Li6SbAs [Amm2]; AM05; volume: 17.8 Å³ per atom
BC8 carbon; PET-OMat-S (machine-learned potential); volume: 5.6 Å³ per atom; vs measured: C (Fd-3m): volume 5.67 Å³/atom (283 K, diffraction)